Compound & Symmetry & System & Theory & Remark & Result & experiment \\
\hline
tetragonal La₅Cu₄AuAl₁₅ & I4mm, No. 107 & - & r2SCAN & - & nearest-neighbour bond length d(Cu–Al) 2.43 Å; nearest-neighbour bond length d(Au–Al) 2.52 Å; nearest-neighbour bond length d(La–Al) 3.20 Å & - \\
orthorhombic RuI₂Br & Amm2, No. 38 & - & r2SCAN+rVV10 & - & absolute value of eQV_zz/h at the bromine nucleus 326 MHz; max. NQR freq. (Br) 163 MHz & - \\
tetragonal TiAl₂Ge & I4/mmm, No. 139 & - & r2SCAN & - & formation enthalpy -0.38 eV/atom & - \\
rhombohedral Bi₂CuPaS₆ & R3, No. 146 & - & r2SCAN shifted to the HSE06 gap + spin-orbit coupling & - & long-wavelength refractive index 3.12; optical dielectric constant 9.72; refractive index at 589 nm 3.83; zero-frequency electronic birefringence Δn(0) 0.211; birefringence Δn at 589 nm 0.252; direct absorption edge (α = 1 μm⁻¹) 1.81 eV & - \\
YMoN3 & Cmcm & - & r2SCAN & - & 4d orbital population per Y atom (occupied states) 1.3; centre of gravity of the occupied Y 4d states with respect to the top of the valence band -3.46 eV; 4d orbital population per Mo atom (occupied states) 3.8; centre of gravity of the occupied Mo 4d states with respect to the top of the valence band -4.41 eV; 2p orbital population per N atom (occupied states) 4.0; centre of gravity of the occupied N 2p states with respect to the top of the valence band -3.06 eV & - \\
triclinic C₁₀H₁₆Cl₄N₆Pd & P1̄, No. 2 & - & r2SCAN+rVV10 & - & volume per atom 10.6 Å^3/atom & volume 11.10 Å³/atom (110 K, diffraction) \\
hexagonal CoAuS₂ & P6₃/mmc, No. 194 & - & HSE06 & - & calculated minimum direct energy gap 2.33 eV; calculated band gap with SOC 1.17 eV; calculated SOC-corrected minimum direct gap 2.31 eV & - \\
NpFe & Fd-3m & 237Np Mössbauer spectrum & r2SCAN & - & δ(Np) relative to NpAl₂ -28 mm/s; Np quadrupole coupling constant 0.00 mm/s & - \\
tetragonal NiAu₈ & I4/mmm, No. 139 & - & r2SCAN & - & volume per atom 16.8 Å^3/atom & - \\
tetragonal Cs₂SrCaAs₂ & P4̄m2, No. 115 & - & r2SCAN+rVV10 & - & ab-plane hole mass 3.2 m₀; hole eff. mass (c direction) 0.67 m₀ & - \\
monoclinic CoV₂F₉ & C2, No. 5 & - & r2SCAN+U & - & transport spin polarization P_t 100 % & - \\
triclinic Sr₁₆Cu₈O₂₃ & P1̄, No. 2 & - & r2SCAN & - & shear modulus μ 57.2 GPa; tensile modulus 145 GPa; Poisson's ratio σ 0.26; density 5.44 g/cm³; bulk modulus of elasticity 101 GPa; universal anisotropy index A^U 0.27 & - \\
cubic Er₃Au₃Sb₄ & I4̄3d, No. 220 & - & r2SCAN & 4f levels left out & formation energy relative to the convex hull 0.0 meV/atom; density 11.04 g/cm³; formation energy per atom including spin-orbit coupling -0.895 eV/atom & - \\
monoclinic TlLaTiS₄ & P2₁/m, No. 11 & - & r2SCAN+rVV10 & - & 3d orbital population per Ti atom (occupied states) 2.7; 3p orbital population per S atom (occupied states) 4.6; centre of gravity of the occupied S 3p states with respect to the top of the valence band -1.60 eV & - \\
orthorhombic La₂RhPtIn₄ & Amm2, No. 38 & - & r2SCAN & - & La 5d projected DOS at the Fermi level (states/eV per La atom) 0.83; La 4f projected DOS at the Fermi level (states/eV per La atom) 0.076; Rh 4d projected DOS at the Fermi level (states/eV per Rh atom) 0.30; Pt 5d projected DOS at the Fermi level (states/eV per Pt atom) 0.14; In 5s projected DOS at the Fermi level (states/eV per In atom) 0.061; In 5p projected DOS at the Fermi level (states/eV per In atom) 0.39 & - \\
rhombohedral BaBiO₃ & R3̄, No. 148 & - & r2SCAN & - & abs. cross section per particle volume (small sphere in water, 400–700 nm) 3.0 μm²/μm³; abs. cross section per particle volume (small sphere in water, 700–1350 nm) 9.3 μm²/μm³ & - \\